Computed values

half-Heusler ScNiSb (space group F-43m)
functional: GW (G0W0@PBEsol)
theoretical band gap E<sub>g</sub>: 0.62 eV
measured: band gap 0.38 eV (Arrhenius fit of resistivity)

monoclinic CN<sub>5</sub>Nb<sub>3</sub>V<sub>3</sub> (space group Cm)
functional: PET-OMAD-S (machine-learned potential)
bulk modulus B: 306 GPa

tetragonal HgPb<sub>4</sub>Pt (space group I422)
functional: SevenNet-0 (machine-learned potential)
minimum optical phonon frequency ω<sub>min</sub> at the Γ point (imaginary modes negative): -30.42 cm-1

trigonal Mn<sub>2</sub>Sb<sub>2</sub>Yb (space group P-3m1), -1% (0001) biaxial strain
functional: WC
remark: doubtful: the average over energy may be far from the value at the Fermi level itself, and can even change the other way
density of states within about 0.2 eV of the Fermi energy: 0.945 states/eV per atom

Cd3Zn3STe5 (space group Cm)
functional: GLLB-SC
m<sub>h</sub>* (harmonic average over directions): 0.255 m₀

VRu2IrO8 (space group Imm2), at 10 GPa
functional: r²SCAN
cell length a: 6.288 angstrom
lattice parameter b: 6.334 angstrom
unit cell dimension c: 6.006 angstrom
mass density: 7.959 g/cm³
average nearest-neighbour interatomic distance: 1.891 angstrom
⟨d⟩ from the V site to its 6 NNs: 1.889 angstrom

tetragonal AlSb (space group P4/mmm)
functional: PBEsol
atomic volume: 24.8 Å³/atom
measured: AlSb (F-43m): volume 28.86 Å³/atom (diffraction)

rhombohedral GaS (space group R3m)
functional: GW (G0W0@PBEsol)
theoretical minimum vertical band gap: 2.547 eV
measured: GaS (phase not stated): smallest direct gap 3.05 eV (single crystal, 77 K)

tetragonal RuSn<sub>2</sub> (space group I4/mcm), P = 20 GPa
functional: SCAN
atomic volume: 17.2 Å³/atom
measured: RuSn2 (I4/mcm) at ambient pressure: volume 19.37 Å³/atom (diffraction)

MgZnGa4O8 (space group F-43m)
functional: MACE-MPA-0 (machine-learned potential)
minimum optical phonon frequency ω<sub>min</sub> at the Γ point (imaginary modes negative): 121.2 cm-1

monoclinic BaO<sub>6</sub>Sn<sub>3</sub>Sr<sub>2</sub> (space group C2), under biaxial strain of -3.6% in the (001) plane, other dimensions fixed
functional: r²SCAN
strain energy per atom: 23.31 meV per atom
half-trace of the in-plane stress tensor (compression negative): -6.560 GPa

trigonal ordered Mg<sub>0.25</sub>Cd<sub>0.25</sub>Zn<sub>0.5</sub>S (space group P3m1), +1.5% axial strain in the [0001] direction
functional: PBEsol
⟨ε<sub>⊥</sub>⟩: -0.438 %

h-BN, +3% [0001] uniaxial strain, lateral dimensions fixed
functional: GLLB-SC
theoretical band gap E<sub>g</sub>: 6.57 eV
measured: unstrained BN (hexagonal, P63/mmc): band gap 5.96 eV (indirect)

tetragonal FFe<sub>2</sub>N (space group P-4m2), P = 5 GPa
functional: PBEsol
density of states within about 0.2 eV of the Fermi energy: 0.934 states/eV per atom
mean Fermi velocity ⟨v<sub>F</sub>⟩: 2.217 10⁵ m/s
DOS spin polarization near E<sub>F</sub>: -61.27 %
maximum atom-resolved spin moment: 1.434 μB

LuBiSc2O6 (space group P4/mmm)
functional: LDA
CBM effective mass: 0.30 m₀

orthorhombic ordered Hf<sub>0.5</sub>Ti<sub>1.5</sub>N (space group Amm2)
functional: SCAN
density of states within about 0.2 eV of the Fermi energy: 0.445 states/eV per atom

trigonal CGeSnTa (space group P3m1), P = 2 GPa
functional: PBEsol
density of states within about 0.4 eV of the Fermi energy: 0.470 states/eV per atom

monoclinic AgCu<sub>2</sub>Ge (space group Pm)
functional: PBE
density of states within about 0.2 eV of the Fermi energy: 0.280 states/eV per atom

monoclinic PtTe<sub>4</sub>V (space group P2/m), P = 8 GPa
functional: PBEsol
density of states within about 0.2 eV of the Fermi energy: 0.543 states/eV per atom
DOS spin polarization near E<sub>F</sub>: 37.57 %
maximum atom-resolved spin moment: 1.400 μB

cubic BaO<sub>3</sub>Zr (space group Pm-3m)
functional: PBEsol
theoretical minimum vertical band gap: 3.379 eV
measured: smallest direct gap 4.89 eV (cubic perovskite, UV-visible transmittance)

hexagonal AgAsBa (space group P6<sub>3</sub>/mmc), +1.5% (10-10) biaxial strain
functional: r²SCAN
theoretical minimum vertical band gap: 0.195 eV

rhombohedral AlGaO<sub>3</sub> (space group R-3c)
functional: HSE06@PBE
theoretical band gap E<sub>g</sub>: 4.77 eV
measured: AlGaO3 (alloy, R-3c): band gap 6.45 eV (film, XPS energy-loss onset)

trigonal ordered GaTe<sub>0.75</sub>Se<sub>0.25</sub> (space group P3m1), +2.25% (0001) biaxial strain
functional: PBE+D3(BJ)
cell length a: 4.097 angstrom
unit cell dimension c: 16.23 angstrom
mass density: 5.214 g/cm³
average nearest-neighbour interatomic distance: 2.556 angstrom
min. Te–1NN distance: 2.683 angstrom
distance from tellurium to the furthest atom in its first coordination sphere: 2.687 angstrom

cubic F<sub>6</sub>MnRb<sub>2</sub> (space group Fm-3m)
functional: PBEsol
cell length a: 8.453 angstrom
mass density: 3.737 g/cm³
average nearest-neighbour interatomic distance: 2.080 angstrom
measured: a = 8.4 Å (cubic, form listed for 70-100 C, X-ray powder diffraction), density 3.73 g/cm³ (cubic, K2PtCl6 type, X-ray density)

tetragonal In (space group I4/mmm)
functional: PBEsol
single-crystal elastic constant C13: 42.88 GPa
single-crystal elastic constant C33: 48.29 GPa
single-crystal elastic constant C44: 12.64 GPa
Poisson's ratio (Voigt–Reuss–Hill average): 0.450
polycrystalline longitudinal elastic wave velocity v<sub>l</sub>: 2.572 km/s
polycrystalline transverse sound velocity: 0.773 km/s
measured: C13 41.51 GPa (bct, single crystal, 300 K), C33 44.9 GPa (tetragonal, single crystal), C44 6.52 GPa (tetragonal, single crystal), Poisson's ratio 0.45 (polycrystal, ultrasonic pulse-echo), longitudinal speed of sound 2460 m/s (tetragonal, 293 K), transverse speed of sound 710 m/s (A6 (tetragonal))

ClGe<sub>2</sub>N, isolated sheet, both in-plane lattice constants changed by +2%
functional: HSE06@PBE
conduction band minimum below the vacuum level: 3.73 eV

tetragonal IrPtSi<sub>4</sub> (space group P4/mmm), +1.5% shear deformation between [100] and [001]
functional: PET-OMat-S (machine-learned potential)
strain energy per atom: 0.226 meV per atom
shear stress: 0.268 GPa

alpha-cristobalite SiO2 (space group P41212), -1.5% uniaxial strain along [001]
functional: HSE06@PBE
theoretical band gap E<sub>g</sub>: 7.34 eV
measured: unstrained SiO2 (phase not stated): band gap 9.0 eV (indirect)

AlBMo MAB phase, P = 10 GPa
functional: rev-vdW-DF2
density of states within about 0.2 eV of the Fermi energy: 0.225 states/eV per atom

trigonal Ag<sub>5</sub>AsInO<sub>6</sub> (space group P312), +0.5% (0001) biaxial strain
functional: PBEsol
cell length a: 5.593 angstrom
unit cell dimension c: 6.359 angstrom
mass density: 7.953 g/cm³
average nearest-neighbour interatomic distance: 2.054 angstrom
min. In–1NN distance: 2.188 angstrom
distance from indium to the furthest atom in its first coordination sphere: 2.188 angstrom

trigonal AlAsIn<sub>2</sub>P<sub>2</sub> (space group P3m1)
functional: PBE+D4
CBM effective mass: 0.07 m₀

Cl<sub>3</sub>Sc, isolated sheet
functional: LDA
valence band maximum below the vacuum level: 8.37 eV